DFT results

Cu2AlGaO4 (P-3m1) / DFT (PBE) / static dielectric constant ε_0: 10
zinc blende SiC, -1% biaxial strain in the (001) plane / GW (G₀W₀@LDA) / calculated E_gap: 2.2 eV; vs experiment: unstrained SiC (3C, F-43m): band gap = 2.2 eV (298 K)
BiAl3O6 (Cm) / HSE06@PBE / calculated direct gap E_g,dir: 2.713 eV
h-BN, +3% biaxial strain in the (0001) plane, other dimensions held / GFN1-xTB (tight binding) / strain energy: 51.19 meV per atom / direction-averaged in-plane stress σ_ip (positive for tension): 27.63 GPa
As2Se3, free-standing 2D crystal / HSE06@PBE / calculated E_gap: 2.1 eV
GaAlN2 (P3m1), +2% uniaxial strain along [0001] / DFT (PBEsol) / calculated E_gap: 2.5 eV
Ta2NbN3 (P-62c) / PET-OMat-S (machine-learned potential) / elastic stiffness coefficient c44: 188.9 GPa
WMoS4 (R3m) / DFT (r2SCAN) (remark: doubtful) / electron effective mass: 0.58 m_e
ZnCuSi2 (Pmn21) / rSCAN / electronic DOS in a window of about ±0.2 eV centered on the Fermi energy: 0.340 states/eV per atom
Al3PAs2 (Cmc2_1) / DFT (PBEsol) / aggregate compressional wave velocity V_P: 6.291 km/s / polycrystalline transverse sound velocity: 3.485 km/s / Debye temperature derived from elastic moduli: 412.5 K
Zn2Ge2AsP3 (C2), at 6 GPa / SCAN / electron effective mass: 0.36 m_e
Mg3Pd3As4 (P-43m) / MACE-MPA-0 (machine-learned potential) / softest optical mode frequency at q = 0 (negative if unstable): 14.60 cm⁻¹
Ga5P4As (I-4m2) / WC / calculated E_gap: 1.4 eV; vs experiment: Ga5P4As (alloy, F-43m): band gap = 2.2 eV (300 K)
ZrSi3O8 (Pm) / CHGNet 0.3.0 (machine-learned potential) / mean atomic volume: 13 A^3/atom
Mg2GeSiN4 (P2_1), +0.5% biaxial strain in the (010) plane / PET-OMAD-S (machine-learned potential) / strain energy: 0.668 meV per atom / direction-averaged in-plane stress σ_ip (positive for tension): 1.807 GPa
Sn2SbCl (P-6m2) / DFT (PBEsol) / modulus of rigidity (Hill average): 12.60 GPa / E_VRH: 34.25 GPa / elastic stiffness coefficient c11: 54.73 GPa / elastic stiffness coefficient c12: 31.48 GPa / elastic stiffness coefficient c13: 35.99 GPa / elastic stiffness coefficient c33: 47.29 GPa
rock salt TiC (Fm-3m), +1.5% biaxial strain in the (001) plane / GFN1-xTB (tight binding) / softest optical mode frequency at q = 0 (negative if unstable): 333.4 cm⁻¹
SnGe7Si4 (P3m1), +3% biaxial strain in the (0001) plane, other dimensions held / GFN1-xTB (tight binding) / strain energy: 19.69 meV per atom / direction-averaged in-plane stress σ_ip (positive for tension): 4.006 GPa
Gd2O3 (P-4m2) / DFT (r2SCAN) / K_0: 113 GPa; vs experiment: Gd2O3 (cubic C-type, Ia-3): bulk modulus = 134 GPa (pressure derivative fixed at 4)
hcp Hf (P6_3/mmc) / DFT (r2SCAN) (remark: doubtful) / Fermi velocity averaged over the Fermi surface: 3.995 10⁵ m/s
Sn2Ge2Se2TeS (Pm) / DFT (PBE) (remark: doubtful: it includes the strain energy of another functional's geometry) / formation energy: -0.3 eV per atom
In8HfSiO16 (P-1), at 6 GPa / DFT (PBE) (remark: doubtful) / direction-averaged hole mass m_h (harmonic mean): 3.863 m_e
beta-Sn3N4 (P63/m) / PBE+D3(BJ) / formation energy: 0.4 eV per atom
L10 TiAl, -1% uniaxial strain along [100] / EAM (force field) (remark: without LO-TO splitting) / highest optical phonon frequency at Γ: 413 cm⁻¹